PBEsol predicts that SrAuCuSi2 (space group I-4m2) (+1.6% uniaxial strain along [001], other dimensions held) has a lowest ω_opt(Γ) (< 0 if imaginary) of 73.74 cm-1.
PBEsol gives Cd2GeTe4 (space group I-4) (remark: without LO-TO splitting) an ω_max(Γ) of 230 cm-1.
PET-OMat-S (machine-learned potential) predicts that CsRbZn2As2 (space group P-3m1) (remark: without LO-TO splitting) has an ω_max(Γ) of 213 cm-1.
HSE06 gives Ge2Si (space group I41/amd) (-1% biaxial strain in the (110) plane) a calculated bandgap of 1.0 eV.
HSE06 predicts that Zn5S4Se (space group R3m) has a density ρ of 4.310 g cm⁻³, a nearest-neighbor distance averaged over all atoms of 2.358 Å, a unit-cell parameter a of 3.875 Å, a cell parameter along the c axis of 47.48 Å and a ⟨dNN⟩ (Zn site, 4-fold coordination) of 2.374 Å.
DD-RSH-CAM predicts that 2H beta-GaSe (+1% biaxial strain in the (10-10) plane) has a calculated bandgap of 2.3 eV. When unstrained GaSe (P63/mmc) is measured, the band gap is 2.01 eV (295 K, photoluminescence peak).
PBEsol predicts that Nb2TaMo3 (space group P2/m) has an electrical resistivity at 300 K of 6 μΩ cm.
optB88-vdW gives InGaAl2Sb4 (space group C2/m) (remark: doubtful: it includes the strain energy of another functional's geometry) a formation energy per atom of 0.0 eV per atom.
PET-OMat-S (machine-learned potential) predicts that Cd2HgZnSe4 (space group Cm) (-0.8% biaxial strain in the (001) plane) has a volume of 28 Å³/atom.
LDA predicts that HfRuIrGa (space group F-43m) has a Poisson's ratio (Hill) of 0.305, a longitudinal wave velocity of the polycrystalline aggregate of 5.136 km/s, a polycrystalline shear wave velocity of 2.723 km/s and a θD from elastic constants of 369.4 K.
WC predicts that ZrRh2Ni (space group P4/mmm) has an average DOS within approximately ±0.2 eV of the Fermi level of 1.085 states/eV per atom and an average electron speed at the Fermi level of 3.074 10⁵ m/s.
PBEsol gives Zr5W (space group C2/m) a bulk modulus B of 105 GPa.
HSEsol+SOC gives BeGePAs (space group Cc) a harmonic mean of the directional hole effective masses of 0.224 m_e, a G_Hill of 66.18 GPa, a Hill-averaged Young's modulus of 159.1 GPa, a Poisson's ratio (Hill) of 0.202, a longitudinal wave velocity of the polycrystalline aggregate of 6.428 km/s and a polycrystalline shear wave velocity of 3.927 km/s.
r2SCAN+D3(BJ) gives SiCN2 (space group Pmn21) a static relative permittivity of 8.
r2SCAN gives SrCdZn2In (space group Imm2) a dimensionless electron–phonon coupling λel-ph of 0.581 and an electronic mean free path at T = 300 K of 6.890 nm.
r2SCAN gives ZnSiN2 (space group R3m) (at 2.5 GPa) a calculated bandgap of 1.2 eV.